First-principles data

compound & symmetry & functional & volume [Å³ per atom] & observed \\
\hline
Ta$_{8}$Sn & I4/mmm & PBEsol & 18.1 & - \\
La$_{4}$AgTe$_{3}$ & P2/c & r2SCAN & 33.7 & - \\
Ag$_{4}$(SO$_{4}$)Te & P2$_{1}$3 & r2SCAN & 16.7 & - \\
Cu$_{63}$Sb & Fm$\bar{3}$m & r2SCAN & 11.6 & - \\
ordered Hf$_{1.5}$Ti$_{0.5}$N & Amm2 & r2SCAN & 14.6 & - \\
CaMg$_{15}$Ta$_{8}$N$_{24}$ & P1 & r²SCANh & 13.3 & - \\
La$_{3}$B$_{2}$N$_{3}$ & P2/m & HSE06 & 15.5 & - \\
InRe$_{4}$C$_{14}$O$_{14}$I$_{3}$ & P$\bar{1}$ & r²SCAN+rVV10 & 20.5 & InRe4C14O14I3 (C2/c): volume = 19.34 Å³/atom (diffraction) \\
Ba3WN4 & Pbca & r2SCAN & 21.7 & - \\
FeGa$_{3}$ & P4$_{2}$/mnm & r2SCAN & 15.5 & volume = 16.07 Å³/atom (diffraction) \\
raspite (PbWO$_{4}$) & - & r²SCAN+rVV10 & 14.8 & volume = 14.89 Å³/atom (diffraction) \\
K$_{2}$Ag$_{2}$GeSe$_{4}$ & Fddd & r²SCAN+rVV10 & 27.2 & - \\
LiPmSb$_{2}$ & P4/nmm & r²SCAN+rVV10 & 25.1 & - \\
CrTi$_{2}$O$_{6}$ & C2/m & r²SCAN+U & 9.4 & - \\
Ac2Sn3 & P-1 & r2SCAN & 33.4 & - \\
Zr2GaN & P63/mmc & PBEsol & 15.8 & - \\